Calculated properties

TaNbO3F3 in Cc, no. 9; r²SCAN; magnetic moment: 0.0 μB/atom
NiO in Fm-3m, temperature: 300, grain: 20; Boltzmann equation in PBEsol (remark: without scattering by spins); directionally averaged lattice thermal conductivity κl at room temperature from the phonon BTE with PBEsol force constants: 17.43 W/(m K); smallest principal value of the PBEsol BTE lattice thermal conductivity tensor at room temperature: 17.43 W/(m K); ratio of highest to lowest directional lattice thermal conductivity at room temperature from the Boltzmann transport equation with PBEsol: 1.00; average lattice thermal conductivity for a grain size of 20 nm at room temperature (BTE, PBEsol): 9.58 W/(m K); vs experiment: thermal conductivity = 30 W/(m K) (300 K)
Li4MgZn12Ga12 in I-43m; r²SCAN; magnetic moment: 0.0 μB/atom
tin tungsten oxide Sn4WO11 in P21/c, no. 14; HSE06; calculated band gap Eg: 3.6 eV
barium bismuth oxide Ba5Bi6O18 in R-3, no. 148; r²SCAN; D_calc: 7.91 g/cc; formation energy ΔEcp relative to the most competing phases: 100 meV/atom; cohesive energy: 4.33 eV/atom
Ni4Be3Si2 in R-3m, (01-12) surface, no spin; PBEsol; specific surface energy: 2.2 J/m2
CsSrAsO3 in P213, temperature: 300; r²SCAN; lattice thermal conductivity κL in the c direction at room temperature from the phonon BTE with the r2SCAN functional: 0.65 W/(m K)
ordered Hf0.5Zr0.5N in P4/mmm, no. 123; r²SCAN; cell volume per atom: 12 Å³ per atom
silver telluride AgTe3 in R-3m, no. 166, (02-21) facet; r²SCAN; specific surface energy: 0.1 J/m2
barium tungsten telluride BaW6Te6 in P-6, no. 174, (21-30) facet; r²SCAN+rVV10; specific surface energy: 0.4 J/m2
Sb3AsO6 in P21, no. 4, gap: G0W0, wavelength: 193, period: 100, width: 30, height: 150; Meep, on r²SCAN+rVV10 with the gap of G₀W₀@r²SCAN; WGP ER (λ = 193 nm): 37.3 dB; wire grid polarizer transmission (193 nm): 22 %
barium gold arsenide Ba2AuAs in R-3m, no. 166; r²SCAN+rVV10; cell volume per atom: 37 Å³ per atom